{"formula": "C15 HfW2", "sg": "Fd-3m", "case": "-1% uniaxial strain along [111]", "observed": "unstrained HfW2 (Fd-3m): volume 18.28 Å³/atom (diffraction)", "xc": "PBEsol", "average volume per atom [Å³/atom]": 17.8}
{"formula": "TaWN2", "sg": "P-6m2", "xc": "PBE", "average volume per atom [Å³/atom]": 10.7}